Calculated properties

rSCAN predicts that a (111) film of NiSi2 (about 12 Å thick, with Cu for the outermost Si) has an electron work function of 4.2 eV.

rev-vdW-DF2 predicts that a freestanding sheet of trigonal ZrSSe (#164) (4 layers) has an EA of 5.5 eV.

r²SCAN+rVV10 gives WCoCuAl (P4mm) a density of electronic states g(E) within roughly 0.2 eV on either side of the Fermi level of 0.487 states/eV per atom and a mean Fermi velocity ⟨vF⟩ of 4.095 10⁵ m/s.

DFT (r2SCAN) gives cubic PbCsBr3 a calculated band gap of 2.1 eV.

LAK gives monoclinic Mo3WTe4SSe3 (#6) (remark: doubtful) an electron effective mass m* of 0.93 m_0.

DFT (LDA) predicts that P substituting for Se in trigonal Se (P3221) (5.56% P) has a calculated electronic gap between occupied and empty levels of 0.000 eV.

DFT (PBE) predicts that Fe (Fd-3m) has a calculated band gap of 0.0 eV. Experimentally, Fe (Im-3m) has a band gap of 0 eV (a metal, no gap).

r²SCAN+D3(BJ) gives the neutral point defect V_S (site 7 of 12) in monoclinic ZrHf3Ca4S12 (#6) (40-atom cell, from the pure elements) (remark: doubtful: it includes the strain energy of another functional's geometry) a formation energy of 4.1 eV.